DFT results

Formula  Space group  System  Functional  Remark  WF [eV]  expt.
IrCu  P-6m2  (11-20) surface, 5.3 Å film  DFT-LDA  -  5.4  -
molybdenum diselenide  -  P(Se) defect in a sheet, 12.5% P  DFT-LDA  doubtful  5.6  -
hexagonal chromium disilicide  -  (0001) facet, 6.3 Å film  DFT-LDA  -  4.5  CrSi2 (P6222): work function = 3.78 eV
In3Ru  P42/mnm  (001) facet, 10.9 Å film  r2SCAN meta-GGA  -  4.4  -
MoReWS6  -  2D slab  RPBE  -  3.9  -
WGeSi  I4mm  (100) facet, 4.9 Å film  DFT (PBEsol)  -  4.9  -
ordered Hf0.5Ti0.5Se2  -  Cl(Se) defect (next to 2 Hf and 1 Ti) in a sheet, 12.5% Cl  MS2  doubtful  5.0  -
TaVSe4  Cmmm  (010) facet, 8.9 Å film  DFT (PBE)  -  5.1  -
nickel disilicide  P-3m1  (11-20) facet, 4.3 Å film  DFT (PBE)  -  4.4  NiSi2 (Fm-3m): work function = 5.03 eV
B1 hafnium nitride  -  (001) facet, 9.0 Å film  DFT (PBE)  -  2.1  HfN (Fm-3m): work function = 3.7 eV
D0a Ni3Ta  -  (100) facet, 6.4 Å film  r2SCAN meta-GGA  -  4.8  -
AgCu4Al5  Cm  (010) surface, 6.1 Å film  PBEsol+D3(BJ)  -  4.7  -
half-Heusler yttrium platinum antimonide  -  (110) facet, 9.2 Å film  r2SCAN meta-GGA  -  3.6  -
SiC  P3m1  (11-20) surface, 9.3 Å film  DFT (PBEsol)  -  4.8  SiC (alpha, P63mc): work function = 4.6 eV (300 K)
TiSi  Cmmm  (010) surface, 8.2 Å film  DFT (PBEsol)  -  3.7  -
NiRu2  P-3m1  (11-20) facet, 3.9 Å film  DFT (PBE)  -  4.3  -
MnP-type platinum silicide  -  (010) facet, 5.4 Å film  DFT (PBE)  -  4.9  PtSi (Pnma): work function = 5.4 eV (300 K)
Sc2CuGeN4  P-6m2  (11-20) surface, 8.5 Å film  DFT (PBE)  -  3.9  -
fcc silver  -  (111) facet, 4.8 Å film  PBE+D3(BJ)  -  4.5  work function = 4.6 eV (fcc, (111) face, 300 K, UPS secondary electron cutoff)
NiFeB2  -  slab cut parallel to the (010) plane, about 9 Å thick (on the ordered crystal's own axes), with Co for the outermost Fe  DFT-LDA  -  5.3  -
β-molybdenum disilicide  P6222  (0001) facet, 4.4 Å film  DFT-LDA  -  4.7  MoSi2 (I4/mmm): work function = 4.73 eV
Cu3Mg  R-3m  (11-20) facet, 6.8 Å film  DFT (PBEsol)  -  3.9  -
Si2CGe  P3m1  (11-20) facet, 3.4 Å film  DFT (PBE)  -  4.4  -
ordered Ta0.5Nb0.5P  Imm2  (010) facet, 10.0 Å film  DFT-LDA  -  4.9  -
marcasite-type RuP2  Pnnm  (110) surface, 7.7 Å film  r²SCAN+rVV10  -  4.9  -
HfGa2-type Al2Ti  -  (001) facet, 18.1 Å film  r2SCAN meta-GGA  -  4.4  -
AlMg4Sb  R-3m  (11-20) facet, 7.0 Å film  PBEsol+D3(BJ)  -  3.9  -
SnCa  Cmcm  (100) facet, 9.6 Å film  DFT (PBE)  -  3.5  -
tellurium  Pm-3m  (111) facet, 14.5 Å film  DFT-LDA  -  4.9  Te (A8, P3121): work function = 4.76 eV (photoelectric)
In2Pt3  P63/mmc  (0001) facet, 13.7 Å film  r2SCAN meta-GGA  -  4.8  -
Sc  -  (111) film, about 8 Å thick  r2SCAN meta-GGA  -  3.7  -
IrNa4O4  I4/m  (001) facet, 4.7 Å film  DFT (PBE)  -  3.1  -